Simulation summary

Q: What does GGA-PBEsol give for Ga3V3N8 (P-6) (-1.5% uniaxial strain along [0001])?
A: The strain energy Es is 2.215 meV/atom and the stress along the uniaxial loading direction (positive for tension) is -3.437 GPa.

Task: estimate the GGA-PBEsol result for Al₄AsP₃ (Pm) ((100) in-plane biaxial strain of +1.5%).
Answer: calculated minimum direct band gap 1.257 eV

Q: What does GGA-PBEsol give for Si2GeSn (P3m1) (+1.6% uniaxial strain along [11-20])?
A: The density of states within about 0.2 eV of the Fermi energy is 0.067 states/eV per atom, the strain energy Es is 1.887 meV/atom and the stress along the uniaxial loading direction (positive for tension) is 1.671 GPa.

Q: What does r²SCAN give for Al2AsBi (P3m1) (remark: without LO-TO splitting)?
A: The highest optical phonon frequency at Γ is 345 cm⁻¹.

Task: estimate the PET-OMAD-S (machine-learned potential) result for intermetallic Sr₃Ca₃Au₂Hg₂ (Amm2) ((001) in-plane biaxial strain of +2%).
Answer: strain energy Es 3.779 meV/atom and average in-plane stress (tensile positive) 0.993 GPa

Q: What does GGA-PBE give for PbZnS2 (R-3m) (remark: doubtful: the gap is so narrow that the bands may be inverted)?
A: The CBM effective mass is 0.21 m_e.

Q: What does GGA-PBEsol give for W₂MoSi₆ (tungsten molybdenum silicide) (C222) ((001) in-plane biaxial strain of +1.5%)?
A: The longest Si bond length in the first coordination shell is 2.713 Å and the strain perpendicular to the (001) plane is -0.932 %.

Q: What does r²SCAN give for GeNi₂SiTi₂ (P2₁/m) ((010) in-plane biaxial strain of +1%)?
A: The a-axis length is 6.245 Å, the b lattice parameter is 3.646 Å, the c is 7.114 Å, the crystallographic density Dx is 6.435 g cm⁻³, the avg. NN distance rNN is 2.412 Å and the minimum distance from Ni to its nearest neighbors is 2.286 Å.

Task: estimate the GGA-PBEsol result for SnSi2C3 (Cm).
Answer: first-shell ⟨d⟩ at the Sn site 2.431 Å

Q: What does GFN1-xTB (tight binding) give for NbW₂MoSe₈ (niobium tungsten molybdenum selenide) (Pmm2) (ε_[001] = +2%, uniaxial)?
A: The strain energy Es is 3.122 meV/atom and the stress along the uniaxial loading direction (positive for tension) is 2.613 GPa.

Task: estimate the GW (G0W0 from PBE) result for LuScO3 (P3m1) (remark: doubtful).
Answer: calculated band gap 4.50 eV

Q: What does GGA-PBE give for HfTa₃Si₄ (hafnium tantalum silicide) (Pmm2)?
A: The formation energy is -0.29 eV atom⁻¹.

Task: estimate the r²SCAN result for Pb₂HfSnO₆ (lead hafnium tin oxide) (Pmm2) ((010) in-plane biaxial strain of -1%).
Answer: strain energy Es 2.639 meV/atom and average in-plane stress (tensile positive) -2.821 GPa

Task: estimate the GGA-PBEsol result for intermetallic MgAg (R-3m) ((0001) in-plane biaxial strain of -4.5%).
Answer: density of states within about 0.2 eV of the Fermi energy 0.311 states/eV per atom, strain energy Es 37.43 meV/atom and average in-plane stress (tensile positive) -7.996 GPa

Q: What does GGA-PBEsol give for a two-dimensional (2D) nanosheet of CrGe₂MoTe₆?
A: The net spin moment is 0.59 Bohr magnetons per atom.

Task: estimate the GGA-PBE result for BaNi₂P₂ (barium nickel phosphide) (I4/mmm).
Answer: atomic volume 18.7 Å³ per atom

Q: What does DFT-LDA give for MgZnSe₂ (magnesium zinc selenide) (P6₃mc) (under biaxial strain of +3.6% in the (0001) plane, other dimensions fixed)?
A: The avg. NN distance rNN is 2.498 Å, the minimum distance from Se to its nearest neighbors is 2.449 Å and the longest Se bond length in the first coordination shell is 2.601 Å.

Task: estimate the LAK result for antifluorite Li₂O ((111) in-plane biaxial strain of +1%).
Answer: atomic volume 8.0 Å³ per atom
In experiments on unstrained Li2O (Fm-3m), the volume is 8.26 Å³/atom (diffraction).

Q: What does SCAN give for NbTi₂W₃N₆ (niobium titanium tungsten nitride) (P3m1) (pressurized to 10 GPa)?
A: The density of states within about 0.4 eV of the Fermi energy is 0.374 states/eV per atom.

Task: estimate the GGA-PBEsol result for WGeSi (I4mm) (+1.5% biaxial strain in the (001) plane).
Answer: density of states within about 0.2 eV of the Fermi energy 0.136 states/eV per atom, strain energy Es 9.289 meV/atom, average in-plane stress (tensile positive) 6.808 GPa and average Fermi velocity 4.619 10⁵ m/s

Task: estimate the MACE-MPA-0 (machine-learned potential) result for Ta₂NbN₃ (tantalum niobium nitride) (P-6).
Answer: formation energy -1.01 eV atom⁻¹

Task: estimate the GGA-PBE result for MnCdSn2O6 (R3).
Answer: formation energy -1.47 eV atom⁻¹

Task: estimate the DFT-LDA result for MoCrS₄ (molybdenum chromium sulfide) (P-6m2) ((0001) in-plane biaxial strain of +1.2%).
Answer: atomic volume 16.2 Å³ per atom

Q: What does GGA-PBEsol give for In₆AlGaSe₈ (indium aluminum gallium selenide) (Amm2)?
A: The hole effective mass (harmonic mean over directions) is 0.402 m_e.